Compound, Symmetry, Case, experimental value, Method, Remark, Result
ordered Ca2AsCl0.5I0.5, R-3m, -, -, PBE0, -, calculated lowest direct bandgap 3.046 eV
Ag6SO6, R-3, -, -, evGW0@PBEsol, -, calculated lowest direct bandgap 1.320 eV
ScGaN2, P3m1, at 3 GPa, -, GGA-PBEsol, -, calculated lowest direct bandgap 2.338 eV
ordered Ga0.875Al0.125Se0.625S0.375, P3m1, under +2.25% shear between [1-100] and [11-20], -, HSE06+D3, -, calculated lowest direct bandgap 2.280 eV; ΔE vs. the undeformed cell 1.564 meV/atom; shear stress 0.899 GPa
ZnNbVO6, Cm, +2% strain applied along the [100] axis, -, M08-HX, -, calculated lowest direct bandgap 7.473 eV
C7Cl5N, Pc, -, -, DFT-LDA, -, calculated lowest direct bandgap 2.973 eV
PdSnSe4, C2/m, started as C2/m, -, HSE06 hybrid DFT, -, calculated lowest direct bandgap 0.908 eV; directional harmonic mean hole mass ⟨1/mh*⟩⁻¹ 0.253 mₑ
NaBaTiBiO6, F-43m, "(001) biaxial strain, ε = -0.5%", -, DD-RSH-CAM, -, calculated lowest direct bandgap 3.275 eV
CaMgMo2N6, P1, "+2% (010) biaxial strain, out-of-plane dimension fixed", -, HSE06@PBE, -, calculated lowest direct bandgap 1.179 eV
GaBr2I, P63/mmc, -, -, M05, -, calculated lowest direct bandgap 3.742 eV
InGa4Al2Sb7, R3m, -, -, HSE06 hybrid DFT, -, calculated lowest direct bandgap 0.628 eV
ordered Sn0.5Ge0.5O2, I-4, -, -, GW (G0W0 from HSE06), -, calculated lowest direct bandgap 6.464 eV; median energy of optical transitions 13.11 eV
CuScS2, I-42d, -, CuScS2 (P3m1): smallest direct gap = 2.3 eV (optical absorption), HSE06 hybrid DFT, -, calculated lowest direct bandgap 2.469 eV
chalcopyrite ZnGeAs2, I-42d, at 0.5 GPa, ZnGeAs2 (I-42d) at ambient pressure: band gap = 1.15 eV, B1WC, -, calculated lowest direct bandgap 1.163 eV
molybdenum digermanide, P6222, "(0001) biaxial strain, ε = -1.5%", -, r2SCAN meta-GGA, doubtful: the gap is so narrow that the bands may be crossed or inverted, calculated lowest direct bandgap 0.494 eV
zinc silicate-II, -, -, "Zn2SiO4 (willemite, R-3): band gap = 5.4 eV", sX-LDA, -, calculated lowest direct bandgap 4.642 eV
CsLuCl2Br2, R3m, external pressure of 0.5 GPa, -, r2SCAN meta-GGA, -, calculated lowest direct bandgap 4.918 eV
HRhS2, Pmn21, "(010) biaxial strain, ε = +1.6%", -, r²SCAN+rVV10, -, calculated lowest direct bandgap 0.634 eV
C4H6N2Te3, P21/c, -, -, HSE06+D3, -, calculated lowest direct bandgap 2.375 eV; directional harmonic mean hole mass ⟨1/mh*⟩⁻¹ 1.591 mₑ
ordered Ba0.5Sr0.5O2, C2/m, external pressure of 12 GPa, -, evGW@r²SCAN, -, calculated lowest direct bandgap 5.179 eV; median energy of optical transitions 13.28 eV
lanthanum oxyorthosilicate, C2/c, -, -, HSE12s, -, calculated lowest direct bandgap 5.780 eV; directional harmonic mean hole mass ⟨1/mh*⟩⁻¹ 1.909 mₑ
Ge3AsO4F3, P1, -, -, r2SCAN meta-GGA, -, calculated lowest direct bandgap 4.157 eV
LiCaLuF6, P3, +0.8% strain applied along the [1-100] axis, -, PBEsol+D3(BJ), -, calculated lowest direct bandgap 7.696 eV
C8H32N4O16P4, I-4, at 1 GPa, -, DD-r²SCANH, -, calculated lowest direct bandgap 10.20 eV